DFT results

Within PBEsol+SOC, CoPtNi$_{2}$Ag$_{4}$ (space group No. 107) is found to have a DOS within ~0.2 eV of E$_{F}$ of 1.269 states/eV per atom, a max. atomic spin moment m$_{s}$ of 1.811 μ_B and a magnitude of the largest atomic orbital magnetic moment of 0.136 μ_B.
Within hybrid DFT (HSE06), Ca$_{3}$Fe$_{2}$O$_{6}$ (space group No. 167) is found to have a max. atomic spin moment m$_{s}$ of 4.096 μ_B.
Within hybrid DFT (HSE06), Fe2Ni9Ge (space group P4/mmm) is found to have a volume of 11.3 Å³ per atom.
Within DFT (PBEsol), Hf$_{4}$N (space group No. 64) (at 10 GPa) is found to have a DOS within ~0.2 eV of E$_{F}$ of 0.627 states/eV per atom.
Within MACE-MPA-0 (machine-learned potential), FeAg$_{12}$In$_{3}$ (space group No. 123) is found to have a Voigt–Reuss–Hill shear modulus of 20.46 GPa, a Young's modulus (Voigt–Reuss–Hill average) of 56.34 GPa, an elastic modulus C$_{11}$ of 91.14 GPa, an elastic modulus C$_{12}$ of 66.54 GPa, an elastic modulus C$_{13}$ of 70.49 GPa and an elastic modulus C$_{33}$ of 89.61 GPa.
MnCo$_{2}$Mg$_{3}$ (space group No. 123) was studied in PBEsol+DMFT, where its max. long-lived d moment (PM state) equals 3.567 μ_B and its largest instantaneous d-electron local moment equals 3.662 μ_B.
Within DFT (PBEsol), CeAu2Ga2 (space group #139) is found to have a volume of 19.6 Å³ per atom.
ordered Sn$_{1.5}$Ge$_{0.5}$Pb$_{5}$ (space group No. 160) was studied in DFT (r2SCAN), where its DOS within ~0.4 eV of E$_{F}$ equals 0.238 states/eV per atom.
Within DFT (r2SCAN), YbPd2Pt (space group P4/mmm) (-0.8% biaxial strain in the (001) plane) (remark: doubtful) is found to have an average Fermi velocity of 0.711 10⁵ m/s.
HfNi$_{2}$Si$_{2}$ (space group No. 139) (+1.5% strain applied along the [100] axis) was studied in LAK, where its calculated bandgap energy equals 0.00 eV.
NaLi2CrO4 (space group I-42m) was studied in PBEsol+DMFT, where its max. long-lived d moment (PM state) equals 0.992 μ_B, its largest instantaneous d-electron local moment equals 1.799 μ_B and its mass enhancement m*/m equals 2.239.
Fe$_{3}$Pt$_{4}$In (space group No. 47) (in the Fe$_{3}$Pt$_{4}$Al lattice) was studied in HISS, where its calculated bandgap energy equals 0.00 eV.
Sb$_{4}$Te$_{3}$ (space group No. 166) (ε$_{biax}$ = -0.75% in the (0001) plane) was studied in r2SCAN+D3(BJ), where its volume equals 31.9 Å³ per atom. Experimentally, unstrained Sb4Te3 (R-3m) has a volume of 31.50 Å³/atom (293 K, diffraction).
ordered AlSb$_{0.8}$As$_{0.2}$ (space group No. 166) was studied in DFT (PBEsol), where its ΔE$_{f}$ equals -0.02 eV atom⁻¹.
SrTa4O11 (space group P6322) (at 12 GPa) was studied in hybrid DFT (HSE06), where its calculated lowest direct bandgap equals 5.474 eV.
Within r2SCAN+D3(BJ), Cs$_{2}$UO$_{4}$ (space group No. 139) (ε$_{biax}$ = +2.25% in the (001) plane) is found to have a strain energy per atom of 9.432 meV atom⁻¹ and a mean in-plane stress σ$_{∥}$ (positive = tensile) of 3.150 GPa.
Within r2SCAN+rVV10, NbW2S5Se (space group P3m1) is found to have a ρ$_{calc}$ of 6.830 g/cc, an avg. NN distance r$_{NN}$ of 2.450 Å, a length of lattice vector a of 3.298 Å, a c-axis lattice parameter of 18.06 Å and an average distance from the W site to its 6 nearest neighbors of 2.428 Å.
Within DFT (r2SCAN), Zr$_{3}$AlS (space group No. 63) is found to have a Debye temperature (elastic) of 394.8 K.
Within DFT (PBEsol), LiAg$_{2}$TaSe$_{4}$ (space group No. 16) is found to have a volume of 25.0 Å³ per atom.
Within MACE-MPA-0+D3(BJ) (machine-learned potential), In$_{5}$Ga$_{3}$Se$_{7}$S (space group No. 156) (ε$_{biax}$ = +2.4% in the (0001) plane) is found to have a strain energy per atom of 9.065 meV atom⁻¹ and a mean in-plane stress σ$_{∥}$ (positive = tensile) of 2.074 GPa.
Within hybrid DFT (HSE06), ordered IrGa$_{0.2}$Al$_{0.8}$ (space group No. 123) (+4.5% [110]/[001] shear strain) is found to have a calculated bandgap energy of 0.00 eV.
CuAu-ordered CuAlS$_{2}$ was studied in r2SCAN+SOC, where its calculated bandgap energy equals 1.97 eV. Experimentally, CuAlS2 (chalcopyrite, I-42d) has a band gap of 3.5 eV (298 K).
La$_{4}$Au$_{3}$Ag (space group No. 25) was studied in SevenNet-0 (machine-learned potential), where its ΔE$_{f}$ equals -0.69 eV atom⁻¹.
Within DFT-LDA, Cr$_{2}$NiAg (space group No. 123) is found to have a volume of 12.1 Å³ per atom.
L12 FePd3 (space group Pm-3m) (at 2.5 GPa) was studied in HSEsol, where its volume equals 13.9 Å³ per atom.
In$_{5}$As$_{3}$S$_{3}$ (space group No. 25) was studied in PET-MAD-S 1.6 (machine-learned potential), where its ΔE$_{f}$ equals -0.52 eV atom⁻¹.
CO$_{2}$ (space group No. 15) (at 1.5 GPa) was studied in DFT (r2SCAN), where its directionally averaged hole effective mass (harmonic mean) equals 2.967 m0.
Within hybrid DFT (HSE06), Cd$_{4}$HgZnTe$_{6}$ (space group No. 156) (+1% strain applied along the [0001] axis) is found to have a volume of 34.4 Å³ per atom.
Within r2SCAN+rVV10, NbW2Al6 (space group C222) (at 6 GPa) is found to have a calculated bandgap energy of 0.00 eV.
CSe$_{2}$ (space group No. 194) (at 4 GPa) was studied in SCAN, where its DOS within ~0.4 eV of E$_{F}$ equals 0.525 states/eV per atom.
Within HSE06+D3, C$_{10}$H$_{8}$I$_{2}$N$_{2}$Pt (space group No. 15) (at 2 GPa) (remark: doubtful) is found to have a m$_{e}$* of 2.24 m0.
ordered W$_{0.5}$Mo$_{0.5}$O$_{3}$ (space group No. 65) was studied in TPSS (remark: doubtful: it includes the strain energy of another functional's geometry), where its ΔE$_{f}$ equals -1.92 eV atom⁻¹.